formula, symmetry, case, experiment, method, remark, theoretical smallest direct gap [eV]
3R-MoS₂, -, -, -, DFT-LDA, -, 1.772
NaNbO₃(112̄0), "R3c, No. 161", 8.2 Å film, "bulk NaNbO3 (Pbcm): smallest direct gap 4.45 eV (295 K, spectroscopic ellipsometry)", PBE0@PBE, -, 5.482
Sb₂Te₃, "R3̄m, No. 166", "freestanding sheet, 2 layers", -, r²SCAN+D3(BJ), -, 0.513
PbC2O4, P-1, "sheet, 1 layer", -, HSE06@PBE, -, 4.598
HfPt₃S₃Se₅, "Pm, No. 6", -, -, r²SCAN+D3(BJ), -, 0.874
WS₂, "P6₃/mmc, No. 194", "freestanding sheet, 3 layers", "bulk WS2 (P63/mmc): smallest direct gap 2.0 eV (300 K, A exciton transition energy, exciton binding not added)", HSE06@PBE, -, 2.388
InGa₂P₂Sb(112̄0), "P3m1, No. 156", 6.1 Å film, -, revPBE, -, 0.267
Janus SnSSe, -, -, -, PBE0@PBE, -, 2.662
InGaSSe, "P3m1, No. 156", "freestanding sheet, 1 layer", -, HSE06@PBE, -, 2.169
CdI2-type HfS₂, -, "freestanding sheet, 5 layers", -, PBE+D3(BJ), -, 1.841
orthorhombic BaCl₂(001), -, 14.0 Å film, -, r2SCAN meta-GGA, -, 5.796
alpha-cristobalite SiO2, P43212, "(001) surface, 7.0 Å film", "bulk SiO2 (P42/mnm): optical gap 8.75 eV (single crystal, 290 K, optical absorption threshold)", r²SCAN+D4, -, 4.218
Li₃PSe₄(100), "I4̄2m, No. 121", 11.9 Å film, -, HSE06 hybrid DFT, -, 2.353
beta-InGaO₃(100), -, 19.0 Å film, "bulk InGaO3 (β-Ga2O3 type, C2/m): band gap 3.3 eV (approximate)", DFT (PBEsol), -, 1.782
ordered Sn₀.₂₅Si₀.₂₅Ge₀.₅(110), "I4̄2d, No. 122", "8.3 Å film, hydrogen-capped", -, HSE06@PBE, -, 1.727
PdSeS(010), "Pca2₁, No. 29", 17.6 Å film, "bulk PdSeS (alloy, Pbca): band gap 0.65 eV", r2SCAN meta-GGA, -, 0.542
Ga₂AlAsSb₂, "Imm2, No. 44", -, -, PBE+D3(BJ), -, 0.193
wurtzite MgTe(112̄0), -, 20.5 Å film, "bulk MgTe (β, wurtzite, P63mc): band gap 3.49 eV (direct)", HSE06@PBE, -, 3.365
Zn₃SSe₂(112̄0), "P3m1, No. 156", 4.0 Å film, -, HSE06@PBE, -, 3.551
HfSSe, "P3m1, No. 156", "freestanding sheet, 2 layers", -, GLLB-SC, -, 2.357
TiS₂, "P3̄m1, No. 164", "freestanding sheet, 1 layer", -, r²SCAN+rVV10, doubtful: the gap is so narrow that the bands may be crossed or inverted, 0.566
alpha-V₂O₅, -, -, "smallest direct gap 2.3 eV (powder, diffuse reflectance)", HSE06 hybrid DFT, -, 3.576
Lu₂O₃(0001), "P3̄m1, No. 164", 5.6 Å film, "bulk Lu2O3 (cubic, Ia-3): band gap 5.8 eV", HSE06@PBE, -, 5.764
Zn₂SnO₄, "Pbam, No. 55", -, -, r2SCAN meta-GGA, -, 1.993
CdGa4As4Se, R3m, "(11-20) surface, 8.2 Å film", -, DFT (PBE), -, 1.126
ferroelectric LiTaO3, R3c, -, smallest direct gap 4.9 eV (298 K), revPBE, -, 3.711
SnGe, Pmma, "(100) surface, 4.3 Å film, hydrogen-capped", -, DFT (PBEsol), -, 1.775
HfZrO4, P21/m, "(010) surface, 5.4 Å film", -, HSE06 hybrid DFT, doubtful: the cell's symmetry or starting geometry may have kept it from a lower structure, 4.365
SnO2, P3221, -, SnO2 (P42/mnm): band gap 3.5 eV (approximate), PBE+D3(BJ), -, 1.827
NaH, Fm-3m, "(001) surface, 7.2 Å film", -, DFT (PBE), -, 4.291
Hf2SnS3Se3, Cm, -, -, PBE+D3(BJ), -, 0.828
ordered Sn₀.₅Ge₀.₅Se, "Pmc2₁, No. 26", "freestanding sheet, 1 layer", -, rev-vdW-DF2, -, 1.180